[r2SCAN+rVV10] PbBi2TeS3 (R-3m): ΔEf = -0.45 eV/atom
[r2SCAN+U] manganese sulfate (I-42m): maximum magnetic moment on an individual atom = 4.34 μB, saturation magnetic polarisation Js = 0.00 T, energy advantage of parallel spin alignment over the best alternative arrangement = -9 meV per magnetic atom; vs measured: MnSO4 (Cmcm): ordered moment = 4.8 μB (for Mn, 4.2 K, neutron powder diffraction)
[DFT-r2SCAN] Lu2ZnO4 (Fd-3m): cell volume per atom = 13.4 Å3/atom
[DFT-r2SCAN] MoRe3Co2P3 (Amm2), nonmagnetic calculation: crystallographic density Dx = 12.79 g/cm3, cohesive energy of the solid = 5.62 eV/atom, total DOS at the Fermi energy = 0.489 per eV per atom
[DFT-r2SCAN] B1 yttrium phosphide: crystallographic density Dx = 4.34 g/cm3, cohesive energy of the solid = 5.62 eV/atom, total DOS at the Fermi energy = 0.073 per eV per atom; vs measured: density = 4.32 g/cm³ (X-ray), cohesive energy = 1051 kJ/mol (heats of formation)
[r2SCAN+U+rVV10] TlTiCl3 (C2/m): cell volume per atom = 25.5 Å3/atom
[DFT-r2SCAN] LuRhPdBi (F-43m): crystallographic density Dx = 12.86 g/cm3, signed distance to the hull of all other phases (positive above) = 128 meV atom⁻¹, cohesive energy of the solid = 4.66 eV/atom, total DOS at the Fermi energy = 0.54 per eV per atom
[DFT-PBE] HfZnGa3 (P4/mmm): cell volume per atom = 17.6 Å3/atom
[DFT-r2SCAN] ThMnNiGe2 (P42/mmc): net magnetization = 0.73 μB/atom
[r2SCAN+rVV10] PbLuO2F (Pnma): calculated bandgap = 3.27 eV
[DFT-r2SCAN] Pd2AgCd (I4/mmm): cell volume per atom = 16.5 Å3/atom
[DFT-HSE06] FeNb2S6 (P63/mcm): calculated smallest valence-to-conduction band separation at the same k-point = 1.81 eV
[DFT-HSE06] sodium manganese trifluoride (Cmcm): HSE06 band gap reduction on ferromagnetic spin alignment = 0.69 eV, HSE06 band gap in the ferromagnetic state = 4.31 eV
[DFT-HSE06] CaCdO2 (Pmmm): cell volume per atom = 13.4 Å3/atom
[DFT-r2SCAN] MnAgZn (Pnma): net magnetization = 1.40 μB/atom
[DFT-r2SCAN] AcPtIn2 (Cmcm): crystallographic density Dx = 10.60 g/cm3, cohesive energy of the solid = 4.35 eV/atom, total DOS at the Fermi energy = 0.51 per eV per atom